Computed values

When In0.8Al0.2P (P63mc) is measured, the band gap is 1.8 eV (nanostructure, 300 K, broad cathodoluminescence peak assigned to the shell).
Q: What does vdW-DF-cx give for ordered In0.8Al0.2P (R3m) (-2% [0001] uniaxial strain)?
A: The computed smallest direct gap is 1.167 eV.

Experiment gives In0.75Ga0.25P (P63mc) a band gap of 1.6 eV (nanostructure, 10 K, photoluminescence assigned to band-to-band emission).
Task: estimate the GW (G₀W₀@PBE) result for In3GaP4 (Amm2) (+3.38% shear strain between [100] and [010]).
Answer: computed smallest direct gap 1.144 eV

Q: What does HSE06@PBE give for WMo3S4Se4 (Pm)?
A: The computed smallest direct gap is 1.613 eV.

Task: estimate the HSE06@PBE result for ZrPbO3 (P4mm) (-2% (001) biaxial strain).
Answer: computed smallest direct gap 3.905 eV

Q: What does r2SCAN meta-GGA give for Y4LaN5 (R-3m)?
A: The computed smallest direct gap is 0.780 eV.

In the lab, MgSiN2 (Pna21) shows a smallest direct gap of 6.35 eV (film, optical transmittance).
Q: What does PBE+D3(BJ) give for beta-NaFeO2-type MgSiN2 (+2.4% (010) biaxial strain)?
A: The computed smallest direct gap is 4.291 eV.

As measured, In0.5Ga0.5N (alloy, wurtzite, P63mc) has a band gap of 1.75 eV (film, 295 K, optical absorption).
Task: estimate the GW (G₀W₀@PBE) result for ordered In0.5Ga0.5N (P3m1) (at 6 gigapascals).
Answer: computed smallest direct gap 1.127 eV

Measurements on CsCl (Pm-3m) find a band gap of 8.1 eV.
Q: What does GW (G₀W₀@PBE) give for CsCl (P6_3/mmc)?
A: The computed smallest direct gap is 7.192 eV.